DFT results

Q: What does MACE-MPA-0 (machine-learned potential) give for AlBiO$_3$ (R32)?
A: The formation enthalpy is -2.0 eV atom⁻¹.

Q: What does GW (G₀W₀@LDA) give for B3 magnesium telluride?
A: The theoretical E$_{gap}$ is 3.6 eV.
When MgTe (F-43m) is measured, the band gap is 3.5 eV (quoted in the Experimental column of Table 1).

Task: estimate the DFT (LDA) result for Ni2CoPd (P-6m2).
Answer: density of states N(E) averaged over approximately E$_F$ ± 0.2 eV 1.327 states/eV per atom, ⟨v$_F$⟩ 2.610 10⁵ m/s, spin polarization near the Fermi level -70.67 % and largest local magnetic moment (spin contribution) 1.792 μ_B

Q: What does DFT (LDA) give for CdPb$_3$Se$_6$Sn$_2$ (Cmmm) (remark: doubtful: it includes the strain energy of another functional's geometry)?
A: The formation enthalpy is -0.5 eV atom⁻¹.

Task: estimate the DFT (PBE) result for Hg$_3$InNa$_8$Pb$_4$ (P$\bar{6}$m2) (+3% equibiaxial strain in (0001)).
Answer: strain component in the direction normal to (0001) -0.878 %

Q: What does SevenNet-l3i5 (machine-learned potential) give for O$_6$Pb$_2$RuZr (I4mm)?
A: The mean atomic volume is 14 Å3/atom.

Q: What does DFT (LDA) give for O$_8$ScTa$_2$Y (P2) (uniaxial strain ε = +0.75% along [100])?
A: The largest Y–ligand distance in the first coordination shell is 2.324 Å and the avg. transverse strain ε$_T$ is -0.601 %.

Task: estimate the PBE+D3(BJ) result for zinc-blende gallium antimonide.
Answer: mean atomic volume 29 Å3/atom

Task: estimate the PBE+D3(BJ) result for platinum disulfide (P$\bar{3}$m1).
Answer: elastic tensor component C$_{44}$ 50.91 GPa and Poisson's ratio (Voigt–Reuss–Hill average) 0.185

Q: What does SevenNet-l3i5 (machine-learned potential) give for N$_3$TaW$_2$ (P$\bar{3}$m1)?
A: The formation enthalpy is -0.3 eV atom⁻¹.

Task: estimate the DFT (PBE) result for Fe$_3$LaSi$_2$ (P6/mmm) (NM calculation).
Answer: energy relative to the ferromagnetically initialized state 112.0 meV per Fe atom

Q: What does rigid-ion Morse (force field) give for Ba$_2$O$_9$SrTi$_3$ (P3m1) (+0.75% equibiaxial strain in (001)) (remark: doubtful)?
A: The E(ε) − E(0) is 1.589 meV/atom and the avg. in-plane stress (+ = tension) is 2.699 GPa.